Compound; Symmetry; Case; Functional; Remark; Atomic volume [Å³ per atom]; lab value
RhO₂F₆; P1̄; at p = 8 GPa; HSE06+D3(BJ); -; 11; RhO2F6 (P-1) at ambient pressure: volume = 12.90 Å³/atom (diffraction)
Ag2SbAlS4; I-4; -; PET-OMat-S (machine-learned potential); -; 25; -
Al₂Sc; P6₃/mmc; -; revTPSS; -; 18; -
SnCuYSe₂S; Cc; -1.2% equibiaxial strain in (100); r2SCAN meta-GGA; -; 24; -
ZnNb₄GeC₂; P6̄m2; -; SG4; -; 14; -
Ta₂La₄Na₂S₁₁O; P1; at p = 4.5 GPa; PET-OMat-S (machine-learned potential); -; 21; -
WTiSi; I4mm; -; r2SCAN meta-GGA; -; 15; -
Ge₆MoWCo₄; I4/mmm; -; DFT (PBEsol); -; 13; -
Ru2Rh; P63/mmc; -; PET-OMAD-S (machine-learned potential); -; 13; -
Ge₅Si₃; Amm2; -; DFT (PBEsol); -; 22; -
SnPbO₃; R3̄; at p = 3 GPa; PET-OMAD-S (machine-learned potential); -; 15; SnPbO3 (Fd-3m) at ambient pressure: volume = 15.39 Å³/atom (diffraction)
Al₂In₂PSb₃; R3m; -; DFT (PBEsol); -; 29; -
La6P4TeSe; C2/m; -; r²SCAN+SOC; -; 29; -
Ag₂TeS; Cmc2₁; -; DFT (PBEsol); -; 24; -
wurtzite ZnSe; P6₃mc; at p = 1 GPa; DFT (PBEsol); -; 22; ZnSe (P63mc) at ambient pressure: volume = 22.39 Å³/atom (diffraction)
InMn; Pm3̄m; -; r2SCAN meta-GGA; not the ground state; 19; -
Mg2LuAg; F-43m; -; optPBE-vdW; -; 22; -
Ir₃Ru; I4/mmm; -; PET-OMAD-S (machine-learned potential); -; 14; -
ZrTiPd; I4mm; -; r2SCAN meta-GGA; -; 18; -
HgNa₂Se₂; I4/mmm; +0.8% equibiaxial strain in (001); r2SCAN meta-GGA; -; 30; -
TiTaZrSi₆; P2; -; r2SCAN meta-GGA; -; 15; -
bcc V; -; initial structure: BCC; SCAN; -; 13; volume = 13.85 Å³/atom (diffraction)
HgSn₂Pb₂Se₅; Cm; -; r²SCANh; -; 29; -
ZnMnLa₆N₂; I4/mmm; +1.2% equibiaxial strain in (110); HSE06 hybrid DFT; doubtful; 26; -